{"compound": "half-Heusler NiTiSi", "method": "DFT-PBEsol", "lattice constant a [Å]": 5.517, "density [g/cm³]": 5.327, "mean distance to the nearest neighbour [Å]": 2.389, "mean distance from Si to its 4 nearest neighbours [Å]": 2.389}
{"compound": "AlBiO₃", "space_group": "R3m, No. 160", "method": "DFT-PBEsol", "lattice constant a [Å]": 5.355, "lattice constant c [Å]": 6.703, "density [g/cm³]": 8.497, "mean distance to the nearest neighbour [Å]": 1.946, "mean distance from Al to its 6 nearest neighbours [Å]": 1.914, "measured": "AlBiO3 (perovskite, R3c): density 8.201 g/cm³ (from unit-cell volume)"}
{"compound": "anatase TiO2", "space_group": "I41/amd", "method": "DFT-PBEsol", "lattice constant a [Å]": 3.770, "lattice constant c [Å]": 9.552, "density [g/cm³]": 3.908, "mean distance to the nearest neighbour [Å]": 1.928, "mean distance from Ti to its 6 nearest neighbours [Å]": 1.946, "measured": "a = 3.785, c = 9.513 Å (anatase, powder, diffraction database), density 3.9 g/cm³ (anatase)"}
{"compound": "GaInS₂", "system": "ultrathin sheet, bilayer, one layer rotated by 180°, S directly above S", "method": "PBE+D3(BJ)", "lattice constant a [Å]": 3.722, "mean distance to the nearest neighbour [Å]": 2.446, "height between the outermost atoms [Å]": 13.54, "spacing of the two layers' centres [Å]": 8.587}
{"compound": "indium(I) iodide (InI)", "space_group": "Cmcm, No. 63", "method": "DFT-PBEsol", "lattice constant a [Å]": 4.744, "lattice constant b [Å]": 12.46, "lattice constant c [Å]": 4.689, "density [g/cm³]": 5.791, "mean distance to the nearest neighbour [Å]": 3.207, "mean distance from I to its 5 nearest neighbours [Å]": 3.351, "measured": "a = 4.763, b = 12.781, c = 4.909 Å (diffraction, on the paper's own axes), density 5.32 g/cm³"}
{"compound": "CdI2-type hafnium diselenide", "method": "PBE+D3(BJ)", "lattice constant a [Å]": 3.716, "lattice constant c [Å]": 6.066, "density [g/cm³]": 7.702, "mean distance to the nearest neighbour [Å]": 2.669, "mean distance from Se to its 3 nearest neighbours [Å]": 2.669, "measured": "a = 3.76 Å (1T, single crystal, 20 K, electron diffraction in EELS spectrometer), density 7.46 g/cm³"}
{"compound": "Bi₂Se₂Te", "system": "ultrathin sheet, bilayer, one layer rotated by 180°, Se directly above Se", "method": "PBE+D3(BJ)", "lattice constant a [Å]": 4.195, "mean distance to the nearest neighbour [Å]": 2.939, "height between the outermost atoms [Å]": 18.19, "spacing of the two layers' centres [Å]": 10.87}
{"compound": "WSeTe", "system": "ultrathin sheet, 2L, θ = 180°, Te atop Se", "method": "rev-vdW-DF2", "lattice constant a [Å]": 3.415, "mean distance to the nearest neighbour [Å]": 2.615, "height between the outermost atoms [Å]": 10.95, "spacing of the two layers' centres [Å]": 7.436}